Simulation summary

| crystal | symmetry | system | theory | remark | maximum local spin moment [μB] | measured |
|---|---|---|---|---|---|---|
| MnBiSbTe$_{4}$ | R3m | two-dimensional (2D) nanosheet, 1 layer | r2SCAN+rVV10 | - | 4.317 | - |
| CeCoSn | P4/nmm | - | PBEsol | - | 0.934 | - |
| TaNbO5 | Pmc21 | Hf substituting for Ta, 1 in 4 | PBEsol | - | 0.132 | - |
| MnBi2Te4 | R-3m | - | PBE+rVV10L+U | - | 4.536 | ordered moment 4.04 μB (for Mn, 10 K, neutron powder diffraction) |
| α-beryllium iodide | Ibam | boron on the beryllium site, 10% B | PBEsol+D3(BJ) | - | 0.117 | - |
| chromium(III) fluoride | R-3c | - | r2SCAN | - | 2.858 | ordered moment 3 μB (for Cr, 4.2 K) |
| rock-salt potassium chloride | - | selenium on the chlorine site, 1 in 16 | PBEsol | doubtful | 0.688 | - |
| GaAl$_{2}$B$_{2}$N$_{5}$ | R3m | carbon on the nitrogen site (site 3 of 5), 6.67% C | PBE | - | 0.258 | - |
| BaEuTi$_{2}$O$_{6}$ | I-42m | - | PBEsol+U | - | 6.680 | - |
| ordered Sn$_{0.5}$Ge$_{1.5}$SiN$_{4}$ | Pm | neutral vacant nitrogen site (site 3 of 8), 42-atom cell | r2SCAN | - | 0.065 | - |
| Cs2MnTe2 | C2/c | - | LDA | - | 4.545 | - |
| CoPtNiAl$_{3}$ (010) surface | Amm2 | 6.2 Å film | PBEsol | doubtful | 0.000 | - |
| Hf$_{2}$TiVO$_{8}$ | C222 | - | PBEsol | - | 0.919 | - |
| ordered MnS$_{0.5}$Se$_{0.5}$ (11-20) surface | P3m1 | 6.0 Å film | vdW-DF2 | not the ground state | 4.439 | - |
| ScInN2 | P-3m1 | neutral Sc vacancy (site 1 of 2), 36-atom cell | PBEsol | - | 0.153 | - |
| SbNiO$_{3}$ | R3 | - | r2SCAN+rVV10 | - | 1.616 | - |
| Ti3O5 | - | (001) film, about 10 Å thick, with V for the outermost Ti | PBEsol | doubtful | 1.349 | - |
| ilmenite-type MnNiO$_{3}$ | - | - | PBEsol | not the ground state; doubtful | 2.858 | ordered moment 2.2 μB (for Mn, neutron diffraction) |
| VNbO$_{4}$ (010) surface | P2$_{1}$/c | 4.7 Å film | PBE | - | 1.683 | - |
| β-germanium nitride | P6$_{3}$/m | neutral vacant germanium site, 28-atom cell | PBEsol | doubtful | 0.385 | - |
| HfSnO$_{4}$ | P-3m1 | nitrogen on the oxygen site (next to 3 Sn), 1 in 16 | PBE+D3(BJ) | doubtful | 0.522 | - |
| MnPtS4 | P2/m | sheet, 1 layer | HSE06 | - | 3.456 | - |
| NbV$_{2}$MoO$_{6}$ | R3 | - | PBEsol | doubtful | 1.576 | - |
| Ag$_{2}$Ti$_{3}$TeP$_{6}$O$_{24}$ | R3 | neutral titanium self-interstitial, 36-atom cell | PBEsol | doubtful | 0.912 | - |